DFT results

[LDA] rh-In2O3: computed Eg (direct) = 1.160 eV [experimental value: In2O3 (cubic, Ia-3): band gap 2.8 eV (direct)]
[HSE06@PBE] Cd5PbSe6 in P3m1: computed Eg (direct) = 1.518 eV
[HSE06] SnHfSe4, freestanding sheet (remark: doubtful: the step to a band edge, which was taken from another method's bands, may not hold here): computed Eg (direct) = 0.995 eV
[HSEsol] SnTiHf2S8, freestanding sheet: computed Eg (direct) = 1.700 eV
[SCAN] cubic TiSrO3 in Pm-3m, in the unit cell of BaTiO3: computed Eg (direct) = 2.458 eV [experimental value: unstrained TiSrO3 (cubic perovskite, Pm-3m): smallest direct gap 3.77 eV (single crystal, 300 K, spectroscopic ellipsometry)]
[HSE06] Ga3Sc2YN6 in P3m1: computed Eg (direct) = 2.426 eV
[GW (G₀W₀@PBE)] Ga4As3P in Cm, (001) in-plane biaxial strain of -3%: computed Eg (direct) = 1.416 eV [experimental value: Ga4As3P (alloy, F-43m): band gap 1.72 eV (film, photoluminescence)]
[PBE] ZnMgTe2 in R3m: computed Eg (direct) = 1.402 eV
[HSE06@PBE] tetragonal LiBO2, -0.5% uniaxial strain parallel to [001]: computed Eg (direct) = 9.285 eV [experimental value: unstrained LiBO2 (P21/c): optical gap 7.56 eV (vacuum-UV transmission cutoff)]
[LAK] GaY4N5 in R-3m: computed Eg (direct) = 1.688 eV
[PBE0] SnPbBa2O6 in Fm-3m: computed Eg (direct) = 1.050 eV
[PBEsol] Sn3N4 in I-43d, at a pressure of 20 GPa: computed Eg (direct) = 1.570 eV [experimental value: Sn3N4 (γ, spinel, Fd-3m) at ambient pressure: band gap 1.6 eV (direct, approximate)]
[HSE06@PBE] Ga2In2Se3Te, freestanding sheet, both in-plane lattice constants changed by +0.75%: computed Eg (direct) = 1.830 eV
[HSE06@PBE] SiC in P63mc: computed Eg (direct) = 4.133 eV [experimental value: SiC (3C, F-43m): smallest direct gap 5.8 eV (X5v-X1c critical point transition, assigned with band calculation, reflectivity)]
[PBEsol] Cs2PNO6 in Pm: computed Eg (direct) = 3.044 eV
[HSE06] zinc-blende AlP in F-43m, +0.75% uniaxial strain parallel to [001]: computed Eg (direct) = 4.300 eV [experimental value: unstrained AlP (zincblende, F-43m): smallest direct gap 3.62 eV (300 K, excitonic gap, photoluminescence)]